| compound | symmetry | system | experimental value | theory | remark | result |
|---|---|---|---|---|---|---|
| orthorhombic K1 Nb2 O6 Rb1 | Amm2 | - | - | PBE0@PBE | - | calculated largest energy gap near the Fermi level 4.128 eV; calculated occupied-unoccupied gap 4.128 eV |
| α-SnS(010) slab | Pnma | d<sub>slab</sub> = 4.0 Å | bulk SnS (alpha-SnS, orthorhombic Pnma): band gap 1.05 eV | PBEsol | - | calculated electronic band gap 1.20 eV |
| NbSiC2 | R3m | (11-20) surface, 4.8 Å film | - | PBE | - | surface formation energy 1.75 J/m² |
| Pd4S | P-421c | (100) surface, 7.7 Å film | - | r2SCAN | - | electronic density of states near the Fermi level (within about 0.2 eV) 0.631 states/eV per atom |
| rhombohedral Al7 Ga1(11-20) slab | R-3m | d<sub>slab</sub> = 6.9 Å | - | WC | - | electron work function 3.87 eV |
| monoclinic As1 Ga2 N1 | C2/m | - | - | PBEsol | - | electronic density of states near the Fermi level (within about 0.2 eV) 0.124 states/eV per atom |
| B3Sb2As | Imm2 | (100) surface, 3.6 Å film | - | LDA | - | IP 5.23 eV |
| tetragonal Al1 Cu1 Te2 | I-42d | - | - | PBE | - | average volume per atom 28.1 Å^3/atom |
| trigonal In3 Ni2 | P-3m1 | - | a = 4.39 Å (experimental value quoted from a crystallographic compilation) | PBEsol | - | a 4.352 Å; c-axis length 5.285 Å; density 8.849 g/cm3; average nearest-neighbor distance 2.617 Å; min. internuclear distance 2.616 Å |
| monoclinic Ag4 Br1 Cl4 Cs1 I1 K1 | Pm | - | - | PW91 | doubtful | reciprocal of the direction-averaged inverse hole effective mass 2.292 m0 |
| Ru2RhCoAl4 | P4/mmm | Mo substituting for Ru, 25% Mo | - | revPBE | - | electronic density of states near the Fermi level (within about 0.4 eV) 0.550 states/eV per atom; DOS spin polarization near E<sub>F</sub> -8.92 %; cell spin magnetic moment 2.203 Bohr magnetons; maximum spin magnetic moment on a single atom 0.986 Bohr magnetons |
| cubic As3 B4 Sb1 | P-43m | - | - | HSE06 | doubtful: it includes the strain energy of another functional's geometry | mixing enthalpy with respect to F-43m BSb and F-43m BAs 57.15 meV per atom |
| B20 CoGe(001) slab | - | d<sub>slab</sub> = 6.9 Å | - | r2SCAN | - | surface formation energy 1.17 J/m² |
| trigonal S3 Te1 W2 | P3m1 | neutral W vacancy defect (next to 3 S and 3 Te), 24-site supercell | - | PBE+D3(BJ) | doubtful: the moment doesn't fit the electron count, so bands are partly filled on this k-mesh | cell spin magnetic moment 0.711 Bohr magnetons; maximum spin magnetic moment on a single atom 0.083 Bohr magnetons |
| tetragonal In1 Mg1(110) slab | P4/mmm | d<sub>slab</sub> = 11.6 Å | - | PBE | - | surface formation energy 0.54 J/m² |
| MgHgIn4S8 | F-43m | - | - | PBEsol | - | density 4.935 g/cm3; average nearest-neighbor distance 2.535 Å; a 10.82 Å; average bond length from Hg to its 4 closest atoms 2.526 Å; average bond length from Mg to its 4 closest atoms 2.481 Å |
| orthorhombic Ge1 O4 Si1 | C222<sub>1</sub> | - | - | PBE | - | a 7.179 Å; b lattice parameter 7.187 Å; c-axis length 7.115 Å |
| alpha-cristobalite SiO<sub>2</sub> | P4<sub>1</sub>2<sub>1</sub>2 | neutral Si vacancy defect, 24-site supercell, μ_Si at the Si-rich limit | - | rVV10 | doubtful: it includes the strain energy of another functional's geometry | formation energy E<sub>f</sub> 15.31 eV |
| Zr4AlPb | P-6m2 | (11-20) surface, 5.0 Å film | - | PBE | - | electron work function 3.67 eV |
| orthorhombic Ge2 Hf1 Pt1(010) slab | Pmn2<sub>1</sub> | d<sub>slab</sub> = 11.5 Å | - | LDA | doubtful: it includes the strain energy of another functional's geometry | surface formation energy 1.65 J/m² |
| wurtzite AlP(10-10) slab | P6<sub>3</sub>mc | d<sub>slab</sub> = 10.1 Å | - | HSE06 | - | electron affinity χ 3.60 eV |
| tetragonal Co9 S8 | I4/mmm | neutral Co on the S site (4-fold site), 34-site supercell, μ_S at the S-rich limit | - | r2SCAN+rVV10 | doubtful: it includes the strain energy of another functional's geometry | formation energy E<sub>f</sub> 5.23 eV |
| hexagonal Al1 N2 Sc1 Zr4 | P-6m2 | - | - | PBE | doubtful: it includes the strain energy of another functional's geometry | E<sub>f</sub> -1.03 eV atom⁻¹ |
| triclinic Ga1 In1 S3 | P1 | Sn dopant on an In site (4-fold site), 1-in-6 replacement | - | PBE | - | a 3.733 Å; b lattice parameter 7.267 Å; c-axis length 8.812 Å; mean dopant–neighbour distance over the 4 closest atoms 2.422 Å; volume change per atom 3.431 % |
| rhombohedral Al2 As1 P1 | R3m | neutral P on the Al site (next to 3 As and 1 P), 64 atoms per supercell, pure elements as reference | - | PBE | - | formation energy E<sub>f</sub> 2.73 eV |
| trigonal Ga1 In1 S2 | P-3m1 | nanosheet, 3-layer slab | - | PBE+D3(BJ) | - | reciprocal of the direction-averaged inverse hole effective mass 4.076 m0 |
| GaTaC2 | R3m | neutral Ga-on-Ta antisite, 28-atom cell | - | PBE | - | average outward breathing displacement of the defect's nearest neighbours 0.034 Å; greatest distance moved by any host atom 0.070 Å |
| Hf2NbN3 | Cmcm | (001) surface, 6.7 Å film | - | LDA | - | electronic density of states near the Fermi level (within about 0.2 eV) 0.411 states/eV per atom |
| SrC2-II | C2/c | neutral C vacancy, 24-atom cell | - | PBE | - | cell spin magnetic moment 2 Bohr magnetons; maximum spin magnetic moment on a single atom 0.736 Bohr magnetons |
| rhombohedral C2 Hf1 Si1 | R3m | In dopant on a Si site, In doping level: 14.3% | - | PBE | doubtful | cell spin magnetic moment 0.280 Bohr magnetons; maximum spin magnetic moment on a single atom 0.012 Bohr magnetons |
| W2Mo2SeTe7 | P3m1 | neutral W vacancy (next to 3 Se and 3 Te), 36-atom cell, from the pure elements | - | rev-vdW-DF2 | - | formation energy E<sub>f</sub> 3.02 eV |
| cubic Ba2 O6 Ti1 Zr1 | Fm-3m | Nb dopant on a Ti site, 1-in-4 replacement | - | HSE06 | doubtful | cell spin magnetic moment 0.500 Bohr magnetons; maximum spin magnetic moment on a single atom 0.103 Bohr magnetons |